compound; space group; theory; result; lab value
Ta₂GeB; P6₃/mmc, No. 194; PET-OMat-S (machine-learned potential); "polycrystalline shear modulus in the Voigt-Reuss-Hill approximation 105.6 GPa; modulus of elasticity (Hill average) 266.5 GPa; elastic tensor component C11 270.1 GPa; elastic tensor component C12 101.2 GPa; elastic tensor component C13 157.5 GPa; elastic tensor component C33 341.8 GPa"; -
SrOBr; C2/m, No. 12; r2SCAN+D3(BJ); "shortest Br–neighbor distance in the first coordination shell 2.988 Å; distance from Br to its farthest first-shell neighbor 3.070 Å"; -
RbLiH₂I₄; I222, No. 23; PBEsol; volume 33.0 A^3/atom; -
RhPt₃; Pmmm, No. 47; LDA; volume 14.4 A^3/atom; -
Ba3Mg2Cu2P4; P-3m1; HSE12s; volume 24.2 A^3/atom; -
FrCs₃Pt₂H₄; Amm2, No. 38; PBEsol; ΔE_f -0.29 eV per atom; -
cinnabar-type mercuric oxide; -; PBEsol+D3(BJ); volume 15.7 A^3/atom; HgO (Imm2): volume = 16.13 Å³/atom (diffraction)
YLu3Co4C4; I-42m; MACE-MPA-0 (machine-learned potential); volume 14.4 A^3/atom; -